Simulation summary

M-type LuTaO4 (C2/c), Hf substituting for Lu, 1 in 4
functional: DD-RSH-CAM
computed width of the largest electronic gap close to EF: 4.127 eV
computed HOMO-LUMO gap: 2.252 eV
total spin moment ms of the cell: 1 Bohr magnetons
maximum local spin moment: 0.724 Bohr magnetons

VSr3Si2O8 (No. 164), neutral strontium monovacancy (6-fold site), calculated in a cell of 42 atoms
functional: CAM-B3LYP
remark: doubtful
computed width of the largest electronic gap close to EF: 5.249 eV

Sr4Ba3O7 (No. 71), calcium incorporated on the strontium sublattice (site 2 of 2), 1-in-8 replacement
functional: DFT-HSE06
computed width of the largest electronic gap close to EF: 3.824 eV
computed HOMO-LUMO gap: 3.824 eV

tetradymite-type Bi2Se2Te, cadmium incorporated on the bismuth sublattice, 1-in-14 replacement
functional: HSE06+D3(BJ)
remark: doubtful: the k-mesh, or the interpolation on it, may be too coarse
computed width of the largest electronic gap close to EF: 1.302 eV
measured: undoped Bi2Se2Te (alloy, R-3m): band gap = 0.25 eV (ARPES at 10-80 K)

orthorhombic Sb2S3, manganese incorporated on the antimony sublattice (5-fold site), 1-in-16 replacement
functional: rVV10
remark: doubtful
computed width of the largest electronic gap close to EF: 0.388 eV
measured: undoped Sb2S3 (Pnma): band gap = 1.68 eV

Al3Ga5As6Sb2 (No. 6)
functional: DFT-r2SCAN
computed width of the largest electronic gap close to EF: 0.910 eV
computed HOMO-LUMO gap: 0.910 eV

MgCaGe (No. 129)
functional: DFT-HSE06
computed width of the largest electronic gap close to EF: 0.572 eV
computed HOMO-LUMO gap: 0.572 eV

Mo4S4SeTe3 (No. 8)
functional: DFT (LDA)
computed width of the largest electronic gap close to EF: 0.475 eV
computed HOMO-LUMO gap: 0.475 eV